DFT results

ordered W0.75Mo0.25 (P4/mmm), neutral C at an interstitial site, 32-atom host supercell, chemical potentials taken from the elemental phases by hybrid DFT (HSE06) (remark: doubtful: it includes the strain energy of another functional's geometry) → defect formation energy 1.98 eV
K2MgGeSe4 (I-42m) by DFT (PBEsol) → volume 26.1 Å³ per atom
Rb-Ba-Hg-Bi compound RbBaHgBi (F-43m), neutral Hg-on-Ba antisite, 32-atom host supercell, chemical potentials taken from the elemental phases by hybrid DFT (HSE06) (remark: doubtful: it includes the strain energy of another functional's geometry) → defect formation energy 2.52 eV
BaPtAuBiSb (P21/m) by rSCAN (remark: doubtful: it includes the strain energy of another functional's geometry) → energy of formation -0.73 eV per atom
Sc2Te3 (C2/m), (010) surface, 6.1 Å film by hybrid DFT (HSE06) → theoretical smallest direct gap 1.418 eV
calcium titanium fluoride CaTiF6, (001)-oriented film, thickness of about 8 Å, with substitution of the outermost F by H by HSE12s → electron affinity 3.20 eV
Nb-W compound NbW8 (I4/mmm), (100) face, 14.3-Å-thick slab by HSE12 → work function 4.35 eV
12H-CdI2 (P-3m1), sheet, 2 layers by vdW-DF-cx → theoretical smallest direct gap 2.523 eV [measured: CdI2 (P63mc): smallest direct gap = 3.8 eV (at an unstated temperature, by optical reflectivity, on a single crystal)]
GeSi8C (Cm) by GFN1-xTB (tight binding) → theoretical gap between filled and empty levels 0.024 eV
potassium manganese chloride K4MnCl6 (Im-3m), neutral vacant Mn site, 44-atom simulation cell by DFT (PBEsol) (remark: doubtful) → theoretical widest gap near the Fermi level 0.918 eV
Hg3Se2Te (Pmm2), Sb substituting for Te, 1 in 4 by vdW-DF3-opt2 → theoretical gap between filled and empty levels 0.000 eV
SrY4Se5 (R-3m) by DFT (PBEsol) → elastic constant C33 105.8 GPa, elastic constant C44 62.25 GPa, Poisson's ratio (Hill average) 0.306
Nb-V-Mo compound Nb2VMo (F-43m), neutral vanadium-on-Nb antisite (next to 4 Mo and 4 Nb), 32-atom simulation cell by mBEEF → density of states within about 0.4 eV of the Fermi level 1.186 states/eV per atom
Bi2Si3O9 (P63/m) by hybrid DFT (HSE06) → lattice constant a 6.862 Å, lattice constant c 9.616 Å
Ti3Sn (Pm-3m), Ga substituting for Sn, 1 in 8 by rev-vdW-DF2 (remark: doubtful: it includes the strain energy of another functional's geometry) → substitution energy -0.42 eV
Pt-Ni-Ga compound Pt4Ni3Ga (C2/m), neutral vacant Ni site (next to 4 Ni and 8 Pt), 32-atom simulation cell by DFT (r2SCAN) → density of states within about 0.4 eV of the Fermi level 0.817 states/eV per atom, spin polarisation near the Fermi level -52.25 %, net spin moment of the cell 12.38 μB, largest spin moment on one atom 0.938 μB
Sc-Pt-In compound Sc3Pt4In (R-3m), (10-10) face, 6.6-Å-thick slab by DFT (r2SCAN) → mean distance to the nearest neighbour 2.682 Å, distance between the film's outermost nuclei 5.346 Å, shortest distance between two atoms 2.557 Å
FrAg2CuTeS (Cm) by DFT (r2SCAN) → hole mass (harmonic mean over directions) 0.624 m_e, energy of mixing from FrAg2CuTe2 and FrAg2CuS2 in the C2/m structure 4.479 meV/atom
Pb2Sn2SSe3 (P4mm) by DFT (PBEsol) (remark: without LO-TO splitting) → top optical phonon 165 cm⁻¹
V-Mo-Pd compound V2MoPd (P4/mmm), (110) face, 6.5-Å-thick slab by DFT (r2SCAN) → surface energy 2.33 J/m²
Sc4Ni4Ga3Si (P2/m) by DFT (r2SCAN) → energy of formation -0.68 eV per atom
titanium telluride Ti3Te5 (P-1), neutral vacant Ti site (site 4 of 4), 32-atom simulation cell, Te-rich chemical potentials by DFT (r2SCAN) → defect formation energy 0.24 eV
Mg-Pd-Cu compound Mg3PdCu (Cmcm), (100) face, 8.9-Å-thick slab by rev-vdW-DF2 → density of states within about 0.2 eV of the Fermi level 0.423 states/eV per atom
CrRh8, (100) film, about 8 Å thick ({110} on the underlying cubic axes), with Ir for the outermost Rh by DFT (r2SCAN) → work function 4.90 eV